Ti₂MoGe₆ [C222], keeping the V₂MoGe₆ lattice
functional: GGA-PBEsol
compression modulus: 182 GPa

Zn₄O₃Te [I4̄2m]
functional: SG4
compression modulus: 102 GPa

CaB₄O₇ [Cmcm]
functional: SevenNet-0 (machine-learned potential)
compression modulus: 178 GPa

IrRh6Cd [P4/mmm]
functional: HSE
compression modulus: 254 GPa

Cd3Mg3S2Te4 [Pm]
functional: PET-OMat-S+D3(BJ) (machine-learned potential)
compression modulus: 42 GPa

Ce₂CoNiN [P4/mmm]
functional: MACE-MPA-0 (machine-learned potential)
compression modulus: 104 GPa

K5AgO2Se [P4/mmm], on the lattice of K5AgO2Po
functional: r²SCAN
compression modulus: 18 GPa

CdGeAs₂ [Ama2]
functional: MACE-MPA-0 (machine-learned potential)
compression modulus: 47 GPa
experiment: CdGeAs2 (I-42d): bulk modulus = 69.9 GPa (from the measured elastic constants of Hailing et al. 1982)